Simulation summary

| crystal | symmetry | case | theory | result | measured |
|---|---|---|---|---|---|
| K2FCl | P4/mmm | - | PBEsol | calculated density 2.150 g/cm^3; mean distance to the closest neighbouring atom 2.947 Å; cell length a 4.168 Å; unit-cell edge length c 5.896 Å; mean distance between the potassium site and the 6 closest atoms 2.948 Å | - |
| strontium nitride chloride | R-3m | - | PBE | calculated density 3.958 g/cm^3; mean distance to the closest neighbouring atom 2.763 Å; cell length a 3.913 Å; unit-cell edge length c 21.33 Å; mean distance between the chlorine site and the 6 closest atoms 3.156 Å | a = 3.889, c = 20.898 Å (diffraction) |
| HfMoO5 | I4mm | - | r2SCAN | calculated density 4.426 g/cm^3; mean distance to the closest neighbouring atom 1.856 Å; cell length a 5.265 Å; unit-cell edge length c 9.592 Å; mean distance between the hafnium site and the 5 closest atoms 2.002 Å | - |
| PbMg2SeTe2 | Cm | - | r2SCAN | calculated density 4.765 g/cm^3; mean distance to the closest neighbouring atom 2.735 Å; cell length a 16.32 Å; b-axis length 4.601 Å; unit-cell edge length c 11.04 Å; β (conventional cell) 97.43 degrees | - |
| B20 manganese monosilicide | - | - | PBEsol | calculated density 6.171 g/cm^3; mean distance to the closest neighbouring atom 2.259 Å; cell length a 4.471 Å; mean distance between the silicon site and the 13 closest atoms 2.567 Å | density = 5.88 g/cm³, a = 4.559 Å (B20, polycrystal, XRD Rietveld refinement) |
| FeCo2Te4 | C2/m | - | PBE | calculated density 8.181 g/cm^3; mean distance to the closest neighbouring atom 2.565 Å; cell length a 12.52 Å; b-axis length 3.864 Å; unit-cell edge length c 6.662 Å; β (conventional cell) 120.5 degrees | - |
| In3GaN4 | Amm2 | - | PBEsol | calculated density 6.768 g/cm^3; mean distance to the closest neighbouring atom 2.050 Å; cell length a 3.433 Å; b-axis length 6.887 Å; unit-cell edge length c 9.758 Å; mean distance between the nitrogen site and the 4 closest atoms 2.110 Å | - |
| SnSi2O6 | C222 | external pressure of 12 GPa | PBE | calculated density 4.204 g/cm^3; mean distance to the closest neighbouring atom 1.662 Å; mean distance between the tin site and the 4 closest atoms 1.950 Å | - |